Computed values

Calculations on FeAl (space group Imma) (at 2 GPa) with DFT-PBEsol (remark: without LO-TO splitting) yield a highest zone-center phonon frequency of 393 cm⁻¹.

With r²SCAN+D3(BJ), we obtain for ordered BaTe0.75Se0.25 (space group #221) (with the lattice vectors of Ba4PoTe3) (remark: without LO-TO splitting) a highest zone-center phonon frequency of 101 cm⁻¹.

With DFT (LDA), we obtain for HfTi2S6 (space group #162) (remark: without LO-TO splitting) a highest zone-center phonon frequency of 362 cm⁻¹.

With DFT-PBEsol, we obtain for Sc2TiPt3 (space group #71) (remark: without LO-TO splitting) a highest zone-center phonon frequency of 274 cm⁻¹.

Calculations on Ga2Al5P4As3 (space group #160) with DFT (r2SCAN) (remark: without LO-TO splitting) yield a highest zone-center phonon frequency of 465 cm⁻¹.

Calculations on YIn2Al (space group #123) with DFT-PBEsol (remark: without LO-TO splitting) yield a highest zone-center phonon frequency of 227 cm⁻¹.

With hybrid DFT (HSE06), we obtain for Fr2TlInI6 (space group #225) (remark: without LO-TO splitting) a highest zone-center phonon frequency of 126 cm⁻¹.

With DFT (r2SCAN), we obtain for Föppl-structure LiO (under biaxial strain of +2% in the (11-20) plane) (remark: without LO-TO splitting) a highest zone-center phonon frequency of 824 cm⁻¹. In the lab, unstrained LiO (P63/mmc) shows a highest zone-centre phonon of 790 cm⁻¹ (powder, Raman).

With DFT (r2SCAN), we obtain for Ga3Al2N4P (space group #8) (remark: without LO-TO splitting) a highest zone-center phonon frequency of 694 cm⁻¹.

Calculations on Nb8Sn (space group #69) with DFT-PBEsol (remark: without LO-TO splitting) yield a highest zone-center phonon frequency of 215 cm⁻¹.

Calculations on L21 Co2FeAl (uniaxially strained by -0.75% along [111]) with DFT-PBEsol (remark: without LO-TO splitting) yield a highest zone-center phonon frequency of 370 cm⁻¹.

Calculations on MgSnO3 (space group #63) with rigid-ion Morse (force field) (remark: without LO-TO splitting) yield a highest zone-center phonon frequency of 747 cm⁻¹.

Calculations on CsCl-type FeSi with DFT (LDA) (remark: without LO-TO splitting) yield a highest zone-center phonon frequency of 333 cm⁻¹. Measurements on FeSi (cubic B20, P213) find a highest zone-centre phonon of 436 cm⁻¹ (Raman scattering).

With MACE-MPA-0 (machine-learned potential), we obtain for PtNiGe2Si2 (space group #166) (uniaxially strained by -1.2% along [0001]) (remark: without LO-TO splitting) a highest zone-center phonon frequency of 267 cm⁻¹.

Calculations on TiRh3 (space group Pm-3m) (+3% uniaxial strain along [001]) with DFT-PBEsol (remark: without LO-TO splitting) yield a highest zone-center phonon frequency of 220 cm⁻¹.

Calculations on CuSn2GaO4 (space group #12) (uniaxial [001] strain of +3%, laterally clamped) with DFT-PBEsol (remark: without LO-TO splitting) yield a highest zone-center phonon frequency of 610 cm⁻¹.

With DFT (LDA), we obtain for NiAs-type AlP (space group #194) (remark: without LO-TO splitting) a highest zone-center phonon frequency of 436 cm⁻¹.

With DFT (r2SCAN), we obtain for V7Cr (space group I4/mmm) (remark: without LO-TO splitting) a highest zone-center phonon frequency of 285 cm⁻¹.

Calculations on SnTiO3 (space group #11) ((010)-plane biaxial strain: +2.4%, cell clamped out of plane) with rVV10 (remark: without LO-TO splitting) yield a highest zone-center phonon frequency of 748 cm⁻¹. When unstrained SnTiO3 (R-3) is measured, the highest zone-centre phonon is 706 cm⁻¹ (powder, 300 K, Raman).

With DFT-PBEsol, we obtain for SrMoO4 (space group #125) (remark: without LO-TO splitting) a highest zone-center phonon frequency of 874 cm⁻¹. Measurements on SrMoO4 (I41/a) find a highest zone-centre phonon of 886 cm⁻¹ (powder, FT-Raman).

Calculations on K2Al2Se3Te (space group #5) with DFT (r2SCAN) (remark: without LO-TO splitting) yield a highest zone-center phonon frequency of 375 cm⁻¹.

With DFT (r2SCAN), we obtain for LaOF (space group #129) (with the lattice vectors of PrOF) (remark: without LO-TO splitting) a highest zone-center phonon frequency of 519 cm⁻¹.

With DFT-PBEsol, we obtain for Cu3AsSe4 (space group #215) (remark: without LO-TO splitting) a highest zone-center phonon frequency of 219 cm⁻¹.

With DFT-PBEsol, we obtain for gamma-Si3N4 (space group Fd-3m) (+1.8% shear strain between [001] and [110]) (remark: without LO-TO splitting) a highest zone-center phonon frequency of 955 cm⁻¹. As measured, unstrained Si3N4 (beta, P63/m) has a highest zone-centre phonon of 1045 cm⁻¹ (ceramic, 300 K, micro-Raman).

Calculations on Sc2Ga3N5 (space group Imm2) with DFT-PBEsol (remark: without LO-TO splitting) yield a highest zone-center phonon frequency of 670 cm⁻¹.

With vdW-DF3-opt1, we obtain for Sc2Br4ICl (space group #8) (remark: without LO-TO splitting) a highest zone-center phonon frequency of 306 cm⁻¹.

With HSE06+D3(BJ), we obtain for AuH4WNS4 (space group #82) (with the lattice vectors of AgH4WNS4) (remark: without LO-TO splitting) a highest zone-center phonon frequency of 3412 cm⁻¹.

Calculations on CaZn3O4 (space group #215) with PET-OMAD-S (machine-learned potential) (remark: without LO-TO splitting) yield a highest zone-center phonon frequency of 508 cm⁻¹.

With hybrid DFT (HSE06), we obtain for Rb2NbSeBr3F2 (space group Fmm2) (remark: without LO-TO splitting) a highest zone-center phonon frequency of 625 cm⁻¹.

Calculations on Heusler ScCu2In (space group #225) with HSE12s (remark: without LO-TO splitting) yield a highest zone-center phonon frequency of 233 cm⁻¹.

Calculations on Al4NPSbAs (space group #82) with PET-OMat-S (machine-learned potential) (remark: without LO-TO splitting) yield a highest zone-center phonon frequency of 571 cm⁻¹.

Calculations on LiMoOsAl (space group F-43m) (+2.4% biaxial strain in the (001) plane) with PET-OMat-S (machine-learned potential) (remark: without LO-TO splitting) yield a highest zone-center phonon frequency of 457 cm⁻¹.